Computed values

| formula | space group | theory | result | experimental value |
|---|---|---|---|---|
| alpha-lithium aluminum oxide | - | DFT-HSE06 | calculated direct band gap 8.56 eV | - |
| CuNbN2 | R-3m | DFT-HSE06 | calculated direct band gap 1.56 eV; ρ 6.21 g cm⁻³ | - |
| orthorhombic LiCaP₇ | P2₁2₁2₁ | r2SCANh | calculated direct band gap 2.61 eV; ρ 2.02 g cm⁻³; E_hull (compound itself excluded from the hull) 57 meV/atom | - |
| rhombohedral NbV₃O₆ | R-3 | r2SCAN+U | calculated direct band gap 0.73 eV | - |
| tetragonal Na₄SI₂ | I4/mmm | HSEsol | calculated direct band gap 3.49 eV; ρ 2.88 g cm⁻³ | - |
| CdZnMnTe3 | Imm2 | DFT-r2SCAN | calculated direct band gap 1.80 eV | - |
| tetragonal K₂PtI₄Cl₂ | I4/mmm | DFT-HSE06 | calculated direct band gap 1.44 eV | - |
| Tl3BSe3 | P21/m | DFT-HSE06 | calculated direct band gap 1.80 eV | - |
| orthorhombic NaAlS₂ | Pmc2₁ | HSEsol | calculated direct band gap 3.55 eV; ρ 2.09 g cm⁻³; E_hull (compound itself excluded from the hull) 36 meV/atom | - |
| orthorhombic TaO₂Cl (tantalum dioxychloride) | Pnma | DFT-HSE06 | calculated direct band gap 4.20 eV | - |
| trigonal TlScMo₂O₈ | P-3m1 | r2SCANh | calculated direct band gap 4.80 eV; ρ 4.36 g cm⁻³; E_hull (compound itself excluded from the hull) 6 meV/atom | - |
| orthorhombic KVO₃ (potassium metavanadate) | Pbcm | DFT-HSE06 | calculated direct band gap 4.66 eV | band gap 3.1 eV (powder, 295 K, diffuse reflectance) |